Formula & Symmetry & System & Functional & Result & expt. \\
\hline
orthorhombic Ba1 Cl4 Zn1 & #52 & - & r2SCAN+rVV10 & volume 27.9 Å³ per atom & Ba1 Cl4 Zn1 (Pbcn): volume 28.37 Å³/atom (diffraction) \\
tetragonal Ru1 Si1 Tm1 & #129 & (001) surface & PET-MAD, on a structure that it relaxed and DFT didn't & adsorption energy of H by a learned potential, which relaxed the structure -0.36 eV; adsorption energy of OH by a learned potential, which relaxed the structure -2.01 eV; adsorption energy of H less that of OH by a learned potential, which relaxed the structure 1.65 eV & - \\
hexagonal Ba3 O26 Si4 Ta6 & #189 & - & DFT-r2SCAN & energy of formation -3.23 eV per atom & - \\
Rh14Cu6Sn9 & C2/m & - & DFT-r2SCAN & energy of formation -0.36 eV per atom & - \\